{"compound": "HfCrCN", "space_group": "R3m, #160", "method": "MACE-MPA-0 (machine-learned potential)", "GH [GPa]": 121.2, "polycrystalline Young's modulus (Hill) [GPa]": 310.5, "stiffness matrix element C11 [GPa]": 390.9, "stiffness matrix element C12 [GPa]": 156.5, "stiffness matrix element C13 [GPa]": 153.8, "stiffness matrix element C33 [GPa]": 411.8}
{"compound": "CdHgTe2", "space_group": "R3m, #160", "method": "PET-OMat-S (machine-learned potential)", "GH [GPa]": 13.48, "polycrystalline Young's modulus (Hill) [GPa]": 35.62, "stiffness matrix element C11 [GPa]": 55.79, "stiffness matrix element C12 [GPa]": 24.33, "stiffness matrix element C13 [GPa]": 20.16, "stiffness matrix element C33 [GPa]": 58.36}
{"compound": "CdZnSiO4", "space_group": "Pmma, #51", "method": "MACE-MPA-0+D3(BJ) (machine-learned potential)", "GH [GPa]": 56.30, "polycrystalline Young's modulus (Hill) [GPa]": 151.2, "polycrystalline Poisson's ratio ν (Hill average)": 0.343, "longitudinal acoustic velocity (polycrystalline average) [km/s]": 6.426, "shear sound speed (polycrystalline) [km/s]": 3.140, "elastic Debye temperature θD [K]": 469.2}
{"compound": "Zn4CdS5", "space_group": "I-4m2, #119", "method": "SevenNet-0 (machine-learned potential)", "GH [GPa]": 27.07, "polycrystalline Young's modulus (Hill) [GPa]": 71.62, "stiffness matrix element C11 [GPa]": 110.8, "stiffness matrix element C12 [GPa]": 35.19, "stiffness matrix element C13 [GPa]": 55.97, "stiffness matrix element C33 [GPa]": 91.62}
{"compound": "PtAu", "space_group": "P-6m2, #187", "method": "MACE-MPA-0 (machine-learned potential)", "GH [GPa]": 37.56, "polycrystalline Young's modulus (Hill) [GPa]": 105.6, "energy per atom referenced to the CuPt-type structure [meV/atom]": 21.32}
{"compound": "diamond cubic elemental silicon", "space_group": "Fd-3m, #227", "method": "r2SCAN", "GH [GPa]": 69.40, "polycrystalline Young's modulus (Hill) [GPa]": 168.4, "stiffness matrix element C11 [GPa]": 169.4, "stiffness matrix element C12 [GPa]": 62.31, "stiffness matrix element C44 [GPa]": 82.56, "measured": "shear modulus = 63.7 GPa (diamond cubic, 300 K, square root of c44(c11-c12)/2 from single-crystal constants), Young's modulus = 169 GPa (single crystal, bulk crystal), C11 = 165.77 GPa (diamond structure, 298 K), C12 = 63.9 GPa (diamond cubic, single crystal, 300 K, picosecond acoustics phonon imaging), C44 = 79.6 GPa (diamond, single crystal, pure)"}
{"compound": "In3PAs2", "space_group": "P3m1, #156", "method": "PBEsol", "remark": "doubtful", "GH [GPa]": 26.15, "polycrystalline Young's modulus (Hill) [GPa]": 68.34, "stiffness matrix element C11 [GPa]": 98.00, "stiffness matrix element C12 [GPa]": 44.86, "stiffness matrix element C13 [GPa]": 33.51, "stiffness matrix element C33 [GPa]": 110.7}
{"compound": "Te2MoO9", "space_group": "Cmmm", "method": "CHGNet 0.3.0 (machine-learned potential)", "GH [GPa]": 76.21, "polycrystalline Young's modulus (Hill) [GPa]": 187.5, "polycrystalline Poisson's ratio ν (Hill average)": 0.230, "longitudinal acoustic velocity (polycrystalline average) [km/s]": 6.958, "shear sound speed (polycrystalline) [km/s]": 4.118, "elastic Debye temperature θD [K]": 547.7}
{"compound": "Sn2ZnO3", "space_group": "Cmm2, #35", "method": "SevenNet-l3i5+D3(BJ) (machine-learned potential)", "GH [GPa]": 14.41, "polycrystalline Young's modulus (Hill) [GPa]": 37.29, "polycrystalline Poisson's ratio ν (Hill average)": 0.294, "longitudinal acoustic velocity (polycrystalline average) [km/s]": 2.961, "shear sound speed (polycrystalline) [km/s]": 1.598, "elastic Debye temperature θD [K]": 205.7}
{"compound": "NaAuO", "space_group": "Cmme, #67", "method": "r2SCAN", "GH [GPa]": 6.50, "polycrystalline Young's modulus (Hill) [GPa]": 18.66, "polycrystalline Poisson's ratio ν (Hill average)": 0.436, "longitudinal acoustic velocity (polycrystalline average) [km/s]": 2.841, "shear sound speed (polycrystalline) [km/s]": 0.959}
{"compound": "TaNbS8", "space_group": "P422, #89", "method": "MACE-MPA-0 (machine-learned potential)", "GH [GPa]": 36.65, "polycrystalline Young's modulus (Hill) [GPa]": 89.82, "stiffness matrix element C11 [GPa]": 120.2, "stiffness matrix element C12 [GPa]": 36.09, "stiffness matrix element C13 [GPa]": 9.30, "stiffness matrix element C33 [GPa]": 140.7}
{"compound": "CdS", "space_group": "P63mc", "system": "on the lattice of CdSe", "method": "PBEsol", "GH [GPa]": 19.38, "polycrystalline Young's modulus (Hill) [GPa]": 48.32, "stiffness matrix element C11 [GPa]": 59.45, "stiffness matrix element C12 [GPa]": 20.86, "stiffness matrix element C13 [GPa]": 15.28, "measured": "unstrained CdS (P63mc): C12 = 52.12 GPa (quoted from Bolef et al.); unstrained CdS (greenockite, P63mc): C13 = 47.3 GPa (single crystal, 298 K); unstrained CdS (hexagonal, P63mc): shear modulus = 15 GPa (polycrystal, 293 K), Young's modulus = 42 GPa (293 K, polycrystal average from single-crystal data), C11 = 87 GPa (single crystal, 298 K)"}
{"compound": "lithium metathiogermanate", "space_group": "Cc, #9", "method": "PET-OMat-S+D3(BJ) (machine-learned potential)", "GH [GPa]": 17.27, "polycrystalline Young's modulus (Hill) [GPa]": 45.18}
{"compound": "brucite H2MgO2", "space_group": "P-3m1, #164", "method": "rVV10", "GH [GPa]": 41.77, "polycrystalline Young's modulus (Hill) [GPa]": 101.1, "stiffness matrix element C11 [GPa]": 164.8, "stiffness matrix element C12 [GPa]": 47.58, "stiffness matrix element C13 [GPa]": 17.15, "measured": "shear modulus = 33.4 GPa (Brillouin elastic constants), C11 = 156.7 GPa (brucite, trigonal, single crystal, 300 K, Brillouin scattering), C12 = 44.4 GPa (brucite (CdI2-type, trigonal), single crystal, 300 K, Brillouin spectroscopy), C13 = 12 GPa (brucite, trigonal, single crystal, 300 K, Brillouin scattering)"}
{"compound": "cinnabar-type mercury(II) telluride", "method": "r2SCAN", "GH [GPa]": 9.69, "polycrystalline Young's modulus (Hill) [GPa]": 23.35, "stiffness matrix element C11 [GPa]": 24.32, "stiffness matrix element C12 [GPa]": 2.71, "stiffness matrix element C13 [GPa]": 8.51, "stiffness matrix element C33 [GPa]": 34.96, "measured": "HgTe (F-43m): shear modulus = 14.7 GPa, Young's modulus = 39.4 GPa (290 K, Hill average from single-crystal stiffnesses)"}
{"compound": "Zn2STe", "space_group": "R3m, #160", "method": "Stillinger-Weber (force field)", "GH [GPa]": 36.51, "polycrystalline Young's modulus (Hill) [GPa]": 97.10, "stiffness matrix element C11 [GPa]": 175.5, "stiffness matrix element C12 [GPa]": 85.79, "stiffness matrix element C13 [GPa]": 58.43, "stiffness matrix element C33 [GPa]": 123.1}